Ni₃InSn₃ (Cm), constrained to the Ni₃PdSn₃ lattice by HSE → calculated band gap 0.0 eV
La₃IrNi₂Pb₃ (P6̄2m), -2.25% biaxial strain parallel to (0001) by r²SCAN → calculated band gap 0.0 eV
Sr4Ir4Ga2SiGe (I4mm) by LDA → calculated band gap 0.0 eV
MgScAg₂ (P4/mmm) by SG4 → calculated band gap 0.0 eV
Ga₂Al₃PAs₄ (Imm2) by GW (G₀W₀@r2SCAN) → calculated band gap 2.1 eV
BaAlBO₃F₂ (P6₃/m), at 8 GPa by LMBJ → calculated band gap 9.1 eV [experiment: BaAlBO3F2 (P-62c) at ambient pressure: optical gap = 7.52 eV (UV absorption edge)]
GaIn₃N₂Sb₂ (Pm) by rSCAN → calculated band gap 0.0 eV
Pt₄CoCuAl₆ (I4/mmm), +1% (001) biaxial strain, out-of-plane dimension fixed by TASK → calculated band gap 0.0 eV
HfNb₂MoC₄ (C2/m), ε_[001] = -0.75%, uniaxial by HSE → calculated band gap 0.0 eV
ScMn₃S₄ (R3̄m) by HSE → calculated band gap 0.0 eV
ZrNbO₄ (R3̄m), +2% uniaxial deformation along [0001], cell otherwise fixed by GGA-PBEsol → calculated band gap 0.0 eV
Al₂PAs (R3̄m) by HSE → calculated band gap 1.0 eV
Lu₄SeS₃ (Cmmm) by r²SCAN → calculated band gap 0.0 eV
Bi₂GeO₅ (Cmc2₁), +1.5% biaxial strain parallel to (001) by HSE → calculated band gap 3.8 eV [experiment: Bi2GeO5 (orthorhombic, Cmc21): optical gap = 3.35 eV (powder, nanostructure, from absorption edge near 370 nm, nanosheet microflowers, UV-vis diffuse reflectance)]
CuCrTe₂ (Cm) by HSE (remark: not the ground state) → calculated band gap 0.0 eV
NbW₄CrN₆ (P6̄m2), ↑↓↑↓ spin stacking of (0001) planes by HSE → calculated band gap 0.0 eV
Sr2Nb2O7 (Cmc21), -4.5% biaxial strain in the (001) plane, other dimensions held by r²SCAN → calculated band gap 3.4 eV [experiment: unstrained Sr2Nb2O7 (layered perovskite, Cmc21): band gap = 3.9 eV]
Hf₂Zr₂NbN₅ (R3̄m) by rev-vdW-DF2 → calculated band gap 0.0 eV
C₄H₉PO₄S (Pc), ε_[001] = +3%, uniaxial by LDA → calculated band gap 4.0 eV
beta′-TaRu, +0.5% biaxial strain parallel to (100) by TPSS → calculated band gap 0.0 eV
SrHgGeSe₄ (Ama2) by r2SCAN0 → calculated band gap 3.0 eV [experiment: band gap = 2.42 eV (powder)]
LaRuIrAsP (Imm2) by GGA-PBEsol → calculated band gap 0.0 eV
ZrTiPd₂Cu₂Al₂ (P4̄m2) by r²SCAN → calculated band gap 0.0 eV
B2 RhIn, +3% biaxial strain parallel to (001) by MS2 → calculated band gap 0.0 eV
Nb₃B₄ (Immm), +1% biaxial strain parallel to (100) by r²SCAN → calculated band gap 0.0 eV [experiment: unstrained Nb3B4 (Immm): band gap = 0 eV (metallic, no gap)]
VRh₈ (I4/mmm) by HISS → calculated band gap 0.0 eV
tetragonal SrSnO₃, at 6 GPa by HSE → calculated band gap 4.0 eV [experiment: SrSnO3 (Pnma) at ambient pressure: band gap = 4.1 eV]
PbFeC₂O₆ (R3̄m) by PBEsol+DMFT → calculated band gap 2.1 eV
Cd₂N (Pbcn) by HSE → calculated band gap 0.0 eV
AgCd₂AlSe₄ (I4̄2m) by HSE → calculated band gap 1.9 eV
Mg₃CdIr₄Rh₄Al₄ (P4̄3m) by GGA-PBEsol → calculated band gap 0.0 eV
C₁₄H₁₀Cl₄FeO₂S₇ (P1̄) by r2SCAN+D3(BJ) → calculated band gap 0.5 eV